DFT results

CsMnF6 (R-3m), on the lattice of CsReF6 | mTASK | magnetic moment 0.2 μB/atom
silver fluoride (AgF), sheet, +1% biaxial strain in its plane | DFT-LDA | energy relative to the unstrained cell 0.068 meV/atom | mean in-plane stress, positive in tension 0.408 N/m
tetragonal Zr-Pd-Ga compound ZrPd5Ga (P4/mmm), -2% uniaxial strain along [001] | HISS (remark: doubtful) | energy relative to the unstrained cell 3.154 meV/atom
FrKLaAgCl6 (F-43m) | DFT (r2SCAN) | formation energy -2.1 eV/atom
γ-Ta2Ba4O9 (P6_3/m), -2.4% uniaxial strain along [1-100] | DFT (PBEsol) | volume 17 Å³/atom [experiment: unstrained Ta2Ba4O9 (P63/m): volume = 17.83 Å³/atom (diffraction)]
cubic lanthanum nitride (LaN) (Fm-3m), on the lattice of ThN | AM05 | calculated band gap 0.0 eV
trigonal vanadium tin selenide (VSn4Se10) (P-3m1) | DFT-LDA | calculated band gap 0.0 eV
tetragonal gadolinium copper phosphide (GdCu2P2) (I4/mmm) | SevenNet-l3i5 (machine-learned potential) | lowest optical phonon at the zone centre (negative if imaginary) 79.76 cm⁻¹
tetragonal lutetium silver sulfide (LuAgS2) (I4_1md), at 1.5 GPa | PET-OMAD-S (machine-learned potential) | volume 20 Å³/atom
CoPtNi2Si4 (I4mm), +2.4% biaxial strain in the (001) plane, other dimensions held | optB88-vdW | calculated band gap 0.0 eV
wurtzite CdTe (P6_3mc) | DFT (PBEsol) | elastic Debye temperature 158.8 K [experiment: CdTe (cubic, F-43m): Debye temperature = 160 K]
tetragonal Ba-Mn-Al compound BaMnAl6 (P4/mmm) | PBEsol+DMFT | largest lasting moment of a d shell in the paramagnet 2.591 μB | largest instantaneous moment of a d shell 2.907 μB
rhombohedral Zn2Cd3Se2Te3 (R3m) | DFT (r2SCAN) | hole mass (harmonic mean over directions) 0.290 m_e
monoclinic lithium iridium oxide (Li5IrO4) (C2/m) | TPSS | calculated band gap 0.0 eV
monoclinic lithium vanadium oxide (Li3VO4) (P2/c), -3% uniaxial strain along [010] | DFT (r2SCAN) | electron effective mass 3.26 m_e
α-B2O3 (P3_121), started as P31 | TPSS | calculated smallest direct gap 6.960 eV
monoclinic Hf-Mo compound Hf2Mo (C2/m) | DFT (r2SCAN) | density of states within about 0.2 eV of the Fermi level 0.805 states/eV per atom
BiSbSeTe2, sheet | DFT (PBEsol) (remark: doubtful) | ionization potential 5.5 eV
tetragonal SrTiO3 (I4/mcm), at 3 GPa | DFT (r2SCAN) | electron effective mass 0.62 m_e [experiment: SrTiO3 (I4/mcm) at ambient pressure: electron mass = 1.5 m_e (single crystal, quantum oscillations)]
triclinic C12H12N2Te2 (P-1), +2.4% uniaxial strain along [001], other dimensions held | r2SCAN+D3(BJ) (remark: doubtful) | hole mass (harmonic mean over directions) 1.413 m_e
monoclinic C6F4I2 (P2_1/c) | r2SCAN+D3(BJ) | hole mass (harmonic mean over directions) 1.851 m_e
trigonal Hg3Cd3SSe5 (P3m1) | DFT (PBEsol) (remark: without LO-TO splitting) | highest zone-center phonon 261 cm-1
r-BN (R3m), at 3 GPa | DFT-LDA (remark: doubtful) | hole mass (harmonic mean over directions) 0.879 m_e
trigonal lithium chromium selenide (LiCrSe2) (P-3m1) | TPSS | magnetic moment 0.8 μB/atom
Pt2Sn3 (P21/m) | DFT (r2SCAN) | density 10.85 g/cm³ | mean distance to the nearest neighbour 2.677 Å | lattice constant a 6.590 Å | lattice constant b 3.954 Å | lattice constant c 8.792 Å | β of the conventional cell 94.12 °
orthorhombic Sn2BiScPb2O9 (Cmmm) | BLYP (remark: doubtful: it includes the strain energy of another functional's geometry) | formation energy -1.6 eV/atom
orthorhombic GaIn4AsSb4 (Imm2) | PET-OMat-S (machine-learned potential) | bulk modulus 39 GPa
rhombohedral Cd7S3Te4 (R3m) | DFT (r2SCAN) | electron effective mass 0.11 m_e
hexagonal cadmium platinum gallium germanide (Cd3PtGa3Ge2) (P-62m), at 9 GPa | MS-B86bl (remark: doubtful) | density of states within about 0.2 eV of the Fermi level 0.385 states/eV per atom
Rb2SnClBr5 (I4mm) | rev-vdW-DF2 (remark: doubtful) | hole mass (harmonic mean over directions) 1.058 m_e
monoclinic Mg-Pb-Cu-In compound Mg3Pb3Cu4In4 (Cm), Cm order with 38% unlike pairs | DFT (PBEsol) | density 7.995 g/cm³ | mean distance to the nearest neighbour 2.840 Å | lattice constant a 6.452 Å | lattice constant b 6.266 Å | lattice constant c 14.60 Å | β of the conventional cell 97.59 °
cubic Mo-Ru compound Mo7Ru (Im-3m) | MACE-MPA-0 (machine-learned potential) | longitudinal speed of sound in a polycrystal 6.266 km/s | transverse speed of sound in a polycrystal 2.891 km/s | elastic Debye temperature 389.3 K